HfZrTiSe₆ (P3m1)
functional: MACE-MPA-0 (machine-learned potential)
lowest ω_opt(Γ) (< 0 if imaginary): 31.86 cm⁻¹

TaVO₅ (P2₁/m), pressurized to 5 GPa
functional: r2SCAN
longest center-to-vertex distance in the V coordination polyhedron: 1.982 Å
relative volume change: -2.768 %

WMoSe₄, sheet, biaxial strain ε∥ = +1%
functional: PET-OMat-S (machine-learned potential)
strain energy per atom: 2.516 meV atom⁻¹
average in-plane stress (tensile positive): 1.244 N/m

Hf₃V₂N₅ (Immm)
functional: LDA
density of states within about 0.2 eV of the Fermi energy: 0.591 states/eV per atom

VRuSi (F4̄3m), lattice fixed to that of VNiSi
functional: PBEsol
lowest ω_opt(Γ) (< 0 if imaginary): 281.0 cm⁻¹

NaLaZr2O6 (Pmma), +1.2% biaxial strain in the (010) plane
functional: r2SCAN
longest center-to-vertex distance in the O coordination polyhedron: 2.376 Å
lattice strain Δd/d0 of the (010) planes: -0.767 %

W₃ZrSe₈ (Pmm2), [001] axis strained uniaxially by +1%
functional: PBE+D3(BJ)
density of states within about 0.4 eV of the Fermi energy: 0.313 states/eV per atom
strain energy per atom: 0.948 meV atom⁻¹
stress along the uniaxial loading direction (positive for tension): 1.587 GPa

ZnV2O6 (C2), at 5 GPa
functional: r2SCAN
computed smallest valence-to-conduction band gap at the same k-point: 2.511 eV
measured: ZnV2O6 (C2/m) at ambient pressure: smallest direct gap = 2.6 eV (powder, diffuse reflectance)

CdHgBr₄ (C2/m), lattice fixed to that of CdHgCl₄
functional: PBE+D3(BJ)
remark: without LO-TO splitting
highest-frequency Γ mode without LO–TO splitting: 173 cm⁻¹

Ta₇WCN₅ (Amm2)
functional: SevenNet-l3i5 (machine-learned potential)
G_VRH: 88.75 GPa
VRH Young's modulus: 241.8 GPa
Voigt-Reuss-Hill Poisson ratio ν_VRH: 0.362
longitudinal wave speed cL in a polycrystal: 5.202 km/s
transverse wave speed cT in a polycrystalline solid: 2.419 km/s
elastic Debye temperature θD: 354.4 K

bcc Sn
functional: GFN1-xTB (tight binding)
volume: 19.7 A^3/atom
measured: Sn (I41/amd): volume = 27.05 Å³/atom (diffraction)

Al₅InWO₁₂ (P1), (001) plane strained biaxially by +1%
functional: PBEsol
reciprocal of the direction-averaged inverse hole effective mass: 2.967 mₑ

Fe4S3F5 (Cmcm)
functional: HSE06
remark: not the ground state
magnetic moment per atom: 1.25 μ_B/atom

GaAlN₂ (Pm)
functional: PBEsol
volume: 8.9 A^3/atom

AgAuB₄C₄ (P2/m)
functional: PBE
average nearest-neighbor distance at the 2-coordinate Au site: 2.194 Å

ZnCdBi4Se8 (C2)
functional: PBEsol
average nearest-neighbor distance at the 4-coordinate Bi site: 2.894 Å

Ba3HfSn2O9 (P4/mmm)
functional: LAK
reciprocal of the direction-averaged inverse hole effective mass: 1.548 mₑ

CaBSnN (P4/nmm)
functional: LAK
density of states within about 0.2 eV of the Fermi energy: 0.196 states/eV per atom

alpha-BeBr₂, [001] axis strained uniaxially by +3%
functional: PBE+D3(BJ)
strain energy per atom: 3.343 meV atom⁻¹
stress along the uniaxial loading direction (positive for tension): 1.452 GPa

TiBr₂, sheet
functional: LDA
reciprocal of the direction-averaged inverse hole effective mass: 1.519 mₑ

Mn₆NiAlC₂ (P4/mmm)
functional: PET-OMat-S (machine-learned potential)
K0: 109 GPa

fluorite CdF2 (Fm-3m), -3.6% biaxial strain in the (001) plane
functional: PBE
volume: 13.2 A^3/atom
measured: unstrained CdF2 (Fm-3m): volume = 13.03 Å³/atom (diffraction)

PbRuO₃ (Pm3̄m), pressurized to 10 GPa
functional: LDA (VWN)
density of states at the Fermi energy: 0.723 states/eV per atom
spin polarization near EF: 4.89 %
highest spin magnetic moment among all atomic sites: 0.549 Bohr magnetons

Zr₆C₅ (C2/m)
functional: PET-OMAD-S (machine-learned potential)
G_VRH: 127.6 GPa
VRH Young's modulus: 302.5 GPa
Voigt-Reuss-Hill Poisson ratio ν_VRH: 0.185
longitudinal wave speed cL in a polycrystal: 7.101 km/s
transverse wave speed cT in a polycrystalline solid: 4.412 km/s
elastic Debye temperature θD: 600.9 K

HfMoP2 (Imm2), -3.6% uniaxial strain along [100]
functional: WC
remark: doubtful: it includes the strain energy of another functional's geometry
strain energy per atom: 7.867 meV atom⁻¹

MgCdGe₂O₄ (Pm), lattice fixed to that of MgCdSn₂O₄
functional: r2SCAN
remark: doubtful
electron effective mass: 0.76 mₑ

ZrTaCSi (R3m)
functional: r2SCAN
volume: 15.0 A^3/atom

Ru₂Co₃Ni₅ (P6̄m2)
functional: SevenNet-0 (machine-learned potential)
formation energy per atom: 0.10 eV per atom

BaPbRu₂O₆ (I4̄2m)
functional: PBE
volume: 13.0 A^3/atom

MgZnSe2 (R-3m)
functional: SCAN
computed smallest valence-to-conduction band gap at the same k-point: 1.152 eV

CuCl₂ (P2₁/c)
functional: PBE+D3
density of states within about 0.2 eV of the Fermi energy: 0.720 states/eV per atom

Mg₂ScV (Pmmm), spin-polarized, FM
functional: PBE
formation energy per atom: 0.24 eV per atom